When Cl₈EuPb₃ (R3̄m, rhombohedral) is calculated with HSE06, the calculated band gap is 1.11 eV. We ran HSE06 on La12Mn3Al4Se28 (P1) and found that its calculated band gap is 0.65 eV. We ran HSE06 on BaCaSn (P6₃mc, hexagonal) and found that its calculated band gap is 0.19 eV. When GeS₄Sc₂ (Pnma, orthorhombic) is calculated with HSE06, the calculated band gap is 1.88 eV. We ran r²SCAN on indium metal (Fmmm, orthorhombic) and found that its calculated band gap is 0.00 eV. In the lab, In (I4/mmm) shows a band gap of 0 eV (a metal, no gap). We ran HSE06 on Li2CdGeO4 (Pmn21) and found that its calculated band gap is 4.18 eV. When MnS₃Sn₂ (Pnma, orthorhombic) is calculated with HSE06, the calculated band gap is 1.00 eV. We ran HSE06 on AuCa₂Sb (P4/mmm, tetragonal) and found that its calculated band gap is 0.00 eV. When NiO₆RhSr₂ (P2₁/c, monoclinic) is calculated with HSE06, the calculated band gap is 1.28 eV. We ran HSE06 on AcCsO₂ (R3̄m, rhombohedral) and found that its calculated band gap is 3.76 eV. When Sm3SbO3 (C2/m) is calculated with HSE06 (remark: 4f levels left out), the calculated band gap is 1.05 eV. We ran HSE06 on CuCr2WO8 (Cmmm) and found that its calculated band gap is 0.07 eV. We ran HSE06 on sodium gadolinium sulfide (R3̄m, rhombohedral) and found that its calculated band gap is 3.22 eV. In experiments on NaGdS2 (R-3m), the optical gap is 3.76 eV (at room temperature, from photoluminescence excitation spectra, on an Eu-doped single crystal). When SrNdAl3O7 (Cmm2) is calculated with r²SCAN (remark: 4f levels left out), the calculated band gap is 4.97 eV. We ran HSE06 on Cl₄INNd₂Sm₂ (C2/m, monoclinic) (remark: 4f levels left out) and found that its calculated band gap is 0.00 eV. When AuLi₂Sb (F4̄3m, cubic) is calculated with HSE06, the calculated band gap is 0.00 eV.